Calculated properties

In experiments on Co2FeGe (Fm-3m), the ordered moment is 2.56 μB (for Fe, 5 K, powder neutron diffraction). Heusler Co2FeGe was studied in optB88-vdW, where its spin moment of Co equals 1.37 μB and its spin moment of Fe equals 2.82 μB.